DFT results

TaMo2MnRu2 (#139) by PBEsol -> bulk modulus 280 GPa
CaMg2Cu2 (#139), zinc dopant on a copper site, 1/10 substitution by r2SCAN -> substitution energy -0.3 eV
SiO2 (#182), bromine dopant on an oxygen site (site 1 of 2), 1/24 substitution by TASK -> computed widest gap near the Fermi level 4.234 eV, computed gap between filled and empty levels 2.340 eV; vs expt.: undoped SiO2 (phase not stated): band gap = 8.95 eV
RuRh2 (#164), (11-20) face, d_slab = 4.0 Å by MS-PBEl -> density of states within about 0.2 eV of the Fermi level 1.475 states/eV per atom
SrCo2N2 (#140), neutral strontium vacancy, vs. pure elements, 30 atoms/cell by r2SCAN -> defect formation energy 3.8 eV
Ti5Se4 (I4/m), Fe substituting for Ti (12-fold site), 1 in 15 by r2SCAN -> density of states within about 0.4 eV of the Fermi level 0.668 states/eV per atom, spin polarisation near the Fermi level -1.25 %, net spin moment of the cell 1.717 μB, largest spin moment on one atom 2.646 μB
W3RuIr2 (#123) by TM -> density of states within about 0.2 eV of the Fermi level 0.636 states/eV per atom
Mg3Y3CuSi2 (#189), neutral antisite magnesium on the silicon sublattice, calculated in a cell of 27 atoms by r2SCAN -> mean outward shift of the defect site's first shell of neighbours 0.080 Å, largest shift of a host atom 0.096 Å
ZrCu3 (#194) by MS0 -> density of states within about 0.2 eV of the Fermi level 0.677 states/eV per atom
CoAsP (#14) by optPBE-vdW (remark: doubtful) -> mean electron mass 1.11 m_e
In6AlP6As (#160), tin dopant on an indium site (site 1 of 6), 1/18 substitution by LDA (remark: doubtful: it includes the strain energy of another functional's geometry) -> substitution energy 1.0 eV
Cd5Pb3S2Se2Te4 (#69) by PBEsol -> energy of formation -0.3 eV/atom
ZnReF6 (#148) by PBEsol -> elastic constant C44 35.66 GPa, largest spin moment on one atom 1.709 μB, Poisson's ratio (Hill average) 0.142, longitudinal speed of sound in a polycrystal 3.037 km/s, transverse speed of sound in a polycrystal 1.962 km/s, elastic Debye temperature 270.3 K
BaLa5Sb6 (#12), (010) face, d_slab = 13.9 Å by HSE06 -> computed band gap 0.0 eV
ordered Hf0.25Zr0.75P (#221), neutral interstitial carbon, calculated in a cell of 32 atoms by TASK -> density of states within about 0.4 eV of the Fermi level 0.384 states/eV per atom
Rb2ReCl6 (#225), (111) face, d_slab = 23.0 Å by HSE06 (remark: not the ground state) -> largest spin moment on one atom 2.123 μB
cubic CaSiO3 perovskite (Pm-3m), Pd substituting for Ca, 1 in 8 by r2SCAN -> lattice constant a 3.575 Å, change in volume per atom -0.002 %
Sn4GeS5Se5, two-dimensional (2D) nanosheet by r2SCAN (remark: doubtful) -> ionization energy 6.6 eV
FePt2Zn (#123) by r2SCAN -> density of states within about 0.2 eV of the Fermi level 0.396 states/eV per atom, mean Fermi velocity 6.328 10⁵ m/s, spin polarisation near the Fermi level -42.43 %, shear modulus (Hill average) 81.14 GPa, Young's modulus (Hill average) 215.0 GPa, elastic constant C11 344.8 GPa
ordered GaAs0.6Sb0.4 (#8), germanium dopant on an antimony site, 1/6 substitution by PET-MAD-S 1.6 (machine-learned potential) -> substitution energy 0.5 eV
Sr3Pb2Nb4O15 (#156) by MACE-MPA-0 (machine-learned potential) -> energy of formation -2.7 eV/atom
Na2AgSbBr6 (#146), neutral silver vacancy, vs. pure elements, 40 atoms/cell by PBEsol -> defect formation energy 0.6 eV
InGeS3 (#12) by r2SCAN+D3(BJ)-ATM -> energy of formation -0.6 eV/atom
YSn (#11) by r2SCAN -> density of states within about 0.4 eV of the Fermi level 0.516 states/eV per atom, shear modulus (Hill average) 37.36 GPa, Young's modulus (Hill average) 95.04 GPa, Poisson's ratio (Hill average) 0.272, longitudinal speed of sound in a polycrystal 4.366 km/s, transverse speed of sound in a polycrystal 2.443 km/s
Mg2InN, (11-20)-oriented film, around 8 Å in thickness, indices relative to the ordered structure's axes, outermost In exchanged for Tl by EV93 -> work function 3.2 eV
beta1-Cu3Al (Fm-3m), Mn substituting for Al, 1 in 8 by PBEsol (remark: doubtful) -> substitution energy 1.4 eV
AuPd2InSn2 (#164), (10-10) face, d_slab = 7.9 Å by HSE06 (remark: doubtful) -> work function 4.4 eV
SnGe8Si3 (#8), neutral silicon vacancy (next to 3 Ge and 1 Si), vs. pure elements, 24 atoms/cell by PBEsol (remark: doubtful: it relaxed to a cell whose proportions differ from the given one's by over 8%) -> defect formation energy 1.4 eV
GaAs (P42/mnm) by PBEsol -> volume 24 Å³/atom; vs expt.: GaAs (F-43m): volume = 22.59 Å³/atom (diffraction)
Na3Tl2Br5 (#12), (100) face, d_slab = 12.6 Å by HSE03+SOC -> computed band gap 3.7 eV
WSi (P4/nmm), (110) surface, 11.2 Å film by mBEEF -> computed band gap 0.0 eV
CrPd4 (I4/m), (001) surface, 3.9 Å film by PBEsol (remark: not the ground state) -> surface energy 1.9 J/m2